Simulation summary

According to DFT-LDA, Sc2O2Se in No. 139 has an elastic constant C33 of 200.8 GPa and an elastic constant C44 of 11.17 GPa.
At the DFT (PBEsol) level, Cu2GaInO4 in No. 164 shows an elastic constant C33 of 414.4 GPa, an elastic constant C44 of 22.54 GPa, a ν_VRH of 0.364, a longitudinal sound velocity vl (polycrystalline) of 5.672 km/s, a speed of sound (shear waves, polycrystal) of 2.621 km/s and a θD from the mean sound velocity of 380.8 K.
According to DFT (PBEsol), SrCaSn2O6 in No. 123 has an elastic constant C33 of 316.2 GPa, an elastic constant C44 of 72.23 GPa, a ν_VRH of 0.266, a longitudinal sound velocity vl (polycrystalline) of 6.922 km/s, a speed of sound (shear waves, polycrystal) of 3.909 km/s and a θD from the mean sound velocity of 548.1 K.
According to PBE+D3(BJ), indium sulfide (In2S3) in No. 166 (using the Sb2S3 cell parameters) has an elastic constant C33 of 15.31 GPa, an elastic constant C44 of 8.97 GPa and a ν_VRH of 0.216.
According to rev-vdW-DF2, tin monoxide (SnO) in No. 129 (using the PbO cell parameters) has an elastic constant C33 of 11.42 GPa, an elastic constant C44 of 14.34 GPa and a ν_VRH of 0.129.
At the r2SCAN meta-GGA level, HgZn3Se4 in No. 156 shows an elastic constant C33 of 119.8 GPa, an elastic constant C44 of 20.10 GPa, a ν_VRH of 0.323, a longitudinal sound velocity vl (polycrystalline) of 3.874 km/s, a speed of sound (shear waves, polycrystal) of 1.982 km/s and a θD from the mean sound velocity of 228.3 K.
At the PBEsol+U level, Ba2TiZrO6 in No. 123 shows an elastic constant C33 of 322.6 GPa, an elastic constant C44 of 100.3 GPa, a ν_VRH of 0.241, a longitudinal sound velocity vl (polycrystalline) of 7.053 km/s, a speed of sound (shear waves, polycrystal) of 4.119 km/s and a θD from the mean sound velocity of 569.2 K.
At the PBE+D3(BJ) level, 1T-zirconium diselenide in No. 164 (using the SnSe2 cell parameters) shows an elastic constant C33 of 39.65 GPa, an elastic constant C44 of 13.59 GPa and a ν_VRH of 0.183.
At the DFT (PBE) level, YH2Cl in No. 191 shows an elastic constant C33 of 214.9 GPa, an elastic constant C44 of 4.72 GPa and a ν_VRH of 0.313.
According to DFT-LDA, InGa2P3 in No. 156 has an elastic constant C33 of 167.6 GPa, an elastic constant C44 of 40.66 GPa, a ν_VRH of 0.262, a Vickers hardness (empirical model) of 6.963 GPa, a longitudinal sound velocity vl (polycrystalline) of 5.643 km/s and a speed of sound (shear waves, polycrystal) of 3.205 km/s.
According to DFT (PBE), ScAlN2 in No. 160 has an elastic constant C33 of 321.8 GPa, an elastic constant C44 of 33.97 GPa, a ν_VRH of 0.336, a longitudinal sound velocity vl (polycrystalline) of 8.460 km/s, a speed of sound (shear waves, polycrystal) of 4.204 km/s and a θD from the mean sound velocity of 602.9 K.
In the lab, CdS (P63mc) shows a C33 of 93.9 GPa (hexagonal (6mm), single crystal), a C44 of 14.9 GPa (hexagonal, single crystal, constant electric field), a Poisson's ratio of 0.364 (isotropic average of measured elastic constants), a longitudinal speed of sound of 4.24 km/s (wurtzite), a transverse speed of sound of 1.84 km/s (wurtzite) and a Debye temperature of 219 K (wurtzite, 0 K). According to PBE+rVV10L, wurtzite cadmium sulfide has an elastic constant C33 of 88.88 GPa, an elastic constant C44 of 13.87 GPa, a ν_VRH of 0.372, a longitudinal sound velocity vl (polycrystalline) of 4.098 km/s, a speed of sound (shear waves, polycrystal) of 1.852 km/s and a θD from the mean sound velocity of 210.8 K.
At the PW91 level, TaInO2 in No. 187 shows an elastic constant C33 of 210.5 GPa, an elastic constant C44 of 21.80 GPa, a ν_VRH of 0.277, a longitudinal sound velocity vl (polycrystalline) of 4.322 km/s, a speed of sound (shear waves, polycrystal) of 2.400 km/s and a θD from the mean sound velocity of 327.2 K.
At the DFT (PBEsol) level, GeSi11 in No. 156 shows an elastic constant C33 of 188.8 GPa and an elastic constant C44 of 55.11 GPa.
According to DFT-LDA, Al5P2As2Sb in No. 119 has an elastic constant C33 of 110.1 GPa, an elastic constant C44 of 50.88 GPa, a ν_VRH of 0.276, a Vickers hardness (empirical model) of 6.034 GPa, a longitudinal sound velocity vl (polycrystalline) of 6.127 km/s and a speed of sound (shear waves, polycrystal) of 3.410 km/s.
According to DFT (PBEsol), PbAs2O6 in No. 162 (using the HgAs2O6 cell parameters) has an elastic constant C33 of 177.9 GPa, an elastic constant C44 of 76.17 GPa, a ν_VRH of 0.327, a longitudinal sound velocity vl (polycrystalline) of 6.150 km/s, a speed of sound (shear waves, polycrystal) of 3.122 km/s and a θD from the mean sound velocity of 460.1 K.
According to DFT-LDA, YInN2 in P4/mmm has an elastic constant C33 of 317.8 GPa and an elastic constant C44 of 107.6 GPa.
At the r2SCAN meta-GGA level, HfZr4O10 in I4/m shows an elastic constant C33 of 571.0 GPa and an elastic constant C44 of 70.97 GPa.
According to DFT (PBEsol), SiGe in No. 187 has an elastic constant C33 of 178.8 GPa, an elastic constant C44 of 46.20 GPa, a ν_VRH of 0.235, a Vickers hardness (empirical model) of 7.919 GPa, a longitudinal sound velocity vl (polycrystalline) of 6.209 km/s and a speed of sound (shear waves, polycrystal) of 3.654 km/s.
At the DFT (PBE) level, TaNbN in No. 129 shows an elastic constant C33 of 364.4 GPa and an elastic constant C44 of 87.30 GPa.
At the DFT (PBE) level, In2GaAlO6 in P-6m2 shows an elastic constant C33 of 274.4 GPa, an elastic constant C44 of 97.09 GPa, a ν_VRH of 0.303, a longitudinal sound velocity vl (polycrystalline) of 6.833 km/s, a speed of sound (shear waves, polycrystal) of 3.634 km/s and a θD from the mean sound velocity of 533.5 K.
According to DFT-LDA, ScGa2N3 in No. 156 has an elastic constant C33 of 347.9 GPa, an elastic constant C44 of 33.70 GPa, a ν_VRH of 0.343, a longitudinal sound velocity vl (polycrystalline) of 7.102 km/s, a speed of sound (shear waves, polycrystal) of 3.472 km/s and a θD from the mean sound velocity of 507.0 K.
Measurements on ZnS (P63mc) find a C33 of 140 GPa (single crystal, ultrasonic) and a C44 of 28.6 GPa. According to AM05, wurtzite ZnS in P63mc has an elastic constant C33 of 146.4 GPa and an elastic constant C44 of 29.19 GPa.
At the revPBE level, ScInN2 in No. 166 shows an elastic constant C33 of 330.0 GPa and an elastic constant C44 of 77.02 GPa.
At the DFT (PBEsol) level, thallium gallium diselenide (TlGaSe2) in No. 140 shows an elastic constant C33 of 91.96 GPa, an elastic constant C44 of 14.85 GPa, a ν_VRH of 0.287, a longitudinal sound velocity vl (polycrystalline) of 2.778 km/s, a speed of sound (shear waves, polycrystal) of 1.518 km/s and a θD from the mean sound velocity of 171.7 K.
According to PBE+D3(BJ), ZrSnS4 in P-3m1 has an elastic constant C33 of 37.23 GPa and an elastic constant C44 of 11.11 GPa.
According to r2SCAN meta-GGA, GeSnO2 in No. 99 has an elastic constant C33 of 33.45 GPa and an elastic constant C44 of 22.84 GPa.
At the GFN1-xTB (tight binding) level, W2MoReS8 in No. 187 (remark: doubtful: it relaxed to a cell whose proportions differ from the given one's by over 8%) shows an elastic constant C33 of 81.82 GPa and an elastic constant C44 of 8.31 GPa.
Experimentally, CuO (C2/c) has a Poisson's ratio of 0.31 (polycrystal, measured elastic data extrapolated to full density) and a Debye temperature of 390 K (calorimetric, low-temperature heat capacity). According to DFT (PBEsol), cupric oxide (CuO) in No. 186 has an elastic constant C33 of 278.7 GPa, an elastic constant C44 of 18.28 GPa, a ν_VRH of 0.437, a longitudinal sound velocity vl (polycrystalline) of 5.431 km/s, a speed of sound (shear waves, polycrystal) of 1.813 km/s and a θD from the mean sound velocity of 276.0 K.
According to DFT-LDA, HgCdSeTe in No. 123 has an elastic constant C33 of 120.1 GPa, an elastic constant C44 of 20.59 GPa, a ν_VRH of 0.322, a longitudinal sound velocity vl (polycrystalline) of 3.486 km/s, a speed of sound (shear waves, polycrystal) of 1.786 km/s and a θD from the mean sound velocity of 205.2 K.
According to DFT (PBEsol), MgPbO3 in R3c has an elastic constant C33 of 185.3 GPa, an elastic constant C44 of 68.38 GPa, a ν_VRH of 0.274, a longitudinal sound velocity vl (polycrystalline) of 5.325 km/s, a speed of sound (shear waves, polycrystal) of 2.973 km/s and a θD from the mean sound velocity of 429.1 K.
At the DFT (PBE) level, AlBP2 in No. 115 shows an elastic constant C33 of 230.5 GPa, an elastic constant C44 of 89.19 GPa, a ν_VRH of 0.220, a Vickers hardness (empirical model) of 11.44 GPa, a longitudinal sound velocity vl (polycrystalline) of 9.029 km/s and a speed of sound (shear waves, polycrystal) of 5.412 km/s.